Simulation summary

Compound  Space group  System  observed  Theory  Remark  Result
GeSe2  I-42d  +2.4% biaxial strain in the (001) plane, other dimensions held  unstrained GeSe2 (P21/c): band gap = 2.5 eV (crystalline)  DD-r²SCANH  -  computed Eg^dir 3.180 eV
S4Te2Ti3  C2/m, monoclinic  -  -  SevenNet-l3i5 (machine-learned potential)  doubtful: it includes the strain energy of another functional's geometry  E_form -1.10 eV per atom
Cl5Cs2Tl  I4mm, tetragonal  -  Cl5Cs2Tl (Pnma): volume = 32.49 Å³/atom (diffraction)  TM  -  volume per atom 35.2 Å³/atom
Br4Cs2Ge  I4/mmm, tetragonal  -  -  DFT-LDA  doubtful: it includes the strain energy of another functional's geometry  E_form -1.58 eV per atom
gallium sesquioxide  P63/mmc, hexagonal  -  Ga2O3 (C2/m): volume = 10.44 Å³/atom (273 K, diffraction)  BEEF-vdW  -  volume per atom 10.7 Å³/atom
CCoGaMo  P-3m1, trigonal  -  -  PET-OMat-S (machine-learned potential)  -  G_Hill 80.08 GPa; aggregate Young's modulus Y (VRH) 208.6 GPa; c11 268.9 GPa; c12 96.35 GPa; c13 150.1 GPa; c33 264.4 GPa
Al4As6Ga3Sb  Imm2, orthorhombic  -  -  HSE06 hybrid DFT  -  a-axis length 4.066 Å; lattice parameter b 4.067 Å; c 40.17 Å; density 4.442 g/cm3; mean nearest-neighbour distance 2.478 Å
Cr3Sn  Pm-3n, cubic  -  -  r²SCAN+SOC  -  electronic density of states near the Fermi level (within about 0.2 eV) 0.934 states/eV per atom
RhCo3  Imm2  -  -  DFT (PBEsol)  -  orbital moment of the most magnetic element 0.079 μB; G_Hill 118.7 GPa; aggregate Young's modulus Y (VRH) 305.8 GPa; isotropic Poisson ratio (VRH) 0.288; vL (polycrystal) 6.253 km/s; speed of sound (shear waves, polycrystal) 3.409 km/s
Al5Cr2V2  Immm, orthorhombic  -1% biaxial strain in the (001) plane  -  DFT-LDA  -  magnetization M 0.00 μB/atom
Cd2SSe3Sn  Cm, monoclinic  +3.6% uniaxial strain along [001], other dimensions held  -  HSE06 hybrid DFT  -  mean nearest-neighbour distance 2.517 Å; shortest Cd–neighbor distance in the first coordination shell 2.580 Å; distance from Cd to its farthest first-shell neighbor 2.689 Å
MoReSe6Ta  Cm, monoclinic  +0.75% shear strain between [001] and [010]  -  r²SCAN+D3(BJ)  -  computed Eg^dir 1.041 eV
FeO6Sr2Ta  Fm-3m, cubic  -  -  HSE06 hybrid DFT  -  maximum atom-resolved spin moment 4.238 μB
Cr8Hf2NbTa  P-4m2, tetragonal  -  -  MACE-MPA-0 (machine-learned potential)  -  c44 81.14 GPa; isotropic Poisson ratio (VRH) 0.344; vL (polycrystal) 5.467 km/s; speed of sound (shear waves, polycrystal) 2.667 km/s; Debye temperature from elastic wave velocities 365.3 K
PuB12  Fm-3m  +3% uniaxial strain along [001], other dimensions held  -  HSE12s  -  magnetization M 0.37 μB/atom
AuNiS2  C2/c, monoclinic  -  -  DFT (PBEsol)  -  average of the 6 shortest interatomic distances from the Ni site 2.271 Å
MoPt3S8  C2/m, monoclinic  -  -  HSE06 hybrid DFT  not the ground state  maximum atom-resolved spin moment 1.659 μB
Hg5S7Sn2  C2/m, monoclinic  at 2 GPa  -  r2SCAN meta-GGA  -  a-axis length 12.43 Å; lattice parameter b 5.480 Å; c 8.798 Å; density 8.193 g/cm3; mean nearest-neighbour distance 2.732 Å; average of the 6 shortest interatomic distances from the Hg site 2.779 Å
Cs2HI  P4/mbm, tetragonal  -0.5% biaxial strain in the (001) plane  -  MS2  -  volume per atom 42.8 Å³/atom
titanium tritelluride  P4/mmm, tetragonal  on the lattice of SnTe3  -  MACE-MPA-0 (machine-learned potential)  -  c44 8.26 GPa; isotropic Poisson ratio (VRH) 0.322; vL (polycrystal) 2.846 km/s; speed of sound (shear waves, polycrystal) 1.458 km/s; Debye temperature from elastic wave velocities 152.2 K
Mo3NbS3Se5  P3m1, trigonal  at 1 GPa  -  rev-vdW-DF2  -  electronic density of states near the Fermi level (within about 0.4 eV) 0.250 states/eV per atom
Al5As3P2  I-4m2, tetragonal  -  -  HSE06 hybrid DFT  -  computed VBM–CBM gap 2.11 eV
La5As4Bi  I4/mmm  -3% uniaxial strain along [110]  -  DFT (PBEsol)  doubtful  optical constant n at 193 nm 1.285
C2H6Cl5TaSe  Cmc21, orthorhombic  -  -  DSH  -  computed Eg^dir 4.686 eV
LaMg3Zr2  P4/mmm, tetragonal  -  -  r2SCAN meta-GGA  -  E_form 0.05 eV per atom
TiAl3-type Pt3V  -  +2.4% biaxial strain in the (001) plane, other dimensions held  -  DFT (PBEsol)  -  computed VBM–CBM gap 0.00 eV
Dy2CuO4  I4/mmm  -  -  PET-OMat-S (machine-learned potential)  -  volume per atom 12.5 Å³/atom
C7H10N2O2  P-1  at 2 GPa  -  HSE06+D3(BJ)  -  computed Eg^dir 5.735 eV
platinum dinitride  Pa-3, cubic  -  -  DFT-LDA  -  volume per atom 9.1 Å³/atom
HfS6TaZr  P3m1, trigonal  at 2 GPa  -  rev-vdW-DF2  -  electronic density of states near the Fermi level (within about 0.2 eV) 0.299 states/eV per atom
D03-ordered triiron aluminide  -  -1% biaxial strain in the (111) plane  -  PET-OMat-S (machine-learned potential)  -  E(ε) − E(0) 2.417 meV per atom; direction-averaged in-plane stress σip (positive for tension) -3.350 GPa
F8MgO2V2  C2/m, monoclinic  +2% biaxial strain in the (001) plane  -  HSE06+D3  -  computed VBM–CBM gap 5.48 eV